DFT results

Q: What does PBE+SOC give for a 2D sheet of Cd1 Cl4 Mg1 (+4% uniaxial strain in its plane, at right angles to a shortest lattice vector, other dimensions held)?
A: The calculated minimum direct energy gap is 4.313 eV.

Q: What does GW (G0W0 from PBEsol) give for S1 Se1 Zr1 (#156)?
A: The calculated minimum direct energy gap is 2.054 eV.

Q: What does r²SCAN give for K3 Na1 O6 Te2 (#147)?
A: The calculated minimum direct energy gap is 4.215 eV.

Task: estimate the RPBE result for KLaTi2O6 (Amm2).
Answer: calculated minimum direct energy gap 2.565 eV

Task: estimate the HSE06@PBE result for Na2In2GeS6 (Cc) (+1.5% uniaxial strain along [100]).
Answer: calculated minimum direct energy gap 3.208 eV
As measured, unstrained Na2In2GeS6 (Cc) has a band gap of 3.17 eV (powder, 298 K, UV-vis diffuse reflectance).

Task: estimate the HSE06@PBE result for Al2 As1 Ga1 Sb2 (#44).
Answer: calculated minimum direct energy gap 1.219 eV

Task: estimate the HSE06+D3(BJ) result for Al4TeSeS2 (P3m1) (+0.75% uniaxial strain along [1-100]).
Answer: calculated minimum direct energy gap 1.866 eV

Q: What does LDA give for Mg1 Se3 Zn2 (#156)?
A: The calculated minimum direct energy gap is 1.468 eV.

Q: What does RPBE give for wurtzite AlN (P63mc) (+3.6% shear strain between [0001] and [1-100])?
A: The calculated minimum direct energy gap is 3.958 eV.
Experimentally, unstrained AlN (wurtzite, P63mc) has a band gap of 6.2 eV (298 K).

Q: What does HSE06@PBE give for 3R-molybdenum disulphide (+2.25% biaxial strain in the (0001) plane, other dimensions held)?
A: The calculated minimum direct energy gap is 1.989 eV.

Q: What does LDA give for Al3 B5 N8 (#6)?
A: The calculated minimum direct energy gap is 2.168 eV.

Task: estimate the r²SCAN result for Sn2Si3Ge5 (Imm2) (-1.5% uniaxial strain along [010]).
Answer: calculated minimum direct energy gap 0.599 eV

Q: What does HSE06 give for cubic perovskite PTO (at 8 GPa)?
A: The calculated minimum direct energy gap is 2.671 eV.

Q: What does PBEsol give for Hf1 O4 Sn1 (#11) (+0.5% biaxial strain in the (010) plane)?
A: The calculated minimum direct energy gap is 2.641 eV.

Q: What does PBE give for Ag1 O2 Y1 (#194) (+1.2% biaxial strain in the (0001) plane)?
A: The calculated minimum direct energy gap is 2.716 eV.

Q: What does LAK give for monoclinic AlNbO4 (C2/m) (+2.4% uniaxial strain along [100], other dimensions held)?
A: The calculated minimum direct energy gap is 4.249 eV.

Q: What does HSE06@PBE give for Ge2SnZrO6 (Fm-3m)?
A: The calculated minimum direct energy gap is 3.037 eV.

Task: estimate the rev-vdW-DF2 result for Al2 N5 Sc2 Y1 (#71).
Answer: calculated minimum direct energy gap 0.800 eV

Task: estimate the BLYP result for akimotoite (magnesium metasilicate) (#148) (+3% biaxial strain in the (0001) plane).
Answer: calculated minimum direct energy gap 4.995 eV
Experimentally, unstrained MgSiO3 (enstatite, Pbca) has a band gap of 8.8 eV (300 K, normal-incidence specular reflectance).

Task: estimate the PBEsol result for Al2 Lu1 O6 Y1 (#164) (at 10 GPa) (remark: doubtful).
Answer: calculated minimum direct energy gap 4.295 eV

Task: estimate the GW (G0W0 from LDA) result for rock-salt rubidium iodide (at 1.5 GPa).
Answer: calculated minimum direct energy gap 6.040 eV
In experiments on RbI (rocksalt, Fm-3m) at ambient pressure, the band gap is 6.1 eV.

Q: What does HSE06@PBE give for mercuric telluride (#154) (-1% biaxial strain in the (0001) plane)?
A: The calculated minimum direct energy gap is 1.230 eV.
In the lab, unstrained HgTe (zincblende, F-43m) shows a band gap of 0.0 eV (298 K, zero-gap, direct).

Q: What does WC give for Si2N2O (Cmc21) (+1% uniaxial strain along [100])?
A: The calculated minimum direct energy gap is 5.027 eV.

Q: What does PBEsol+U give for O6 Sr2 Ti1 Zr1 (#87)?
A: The calculated minimum direct energy gap is 2.843 eV.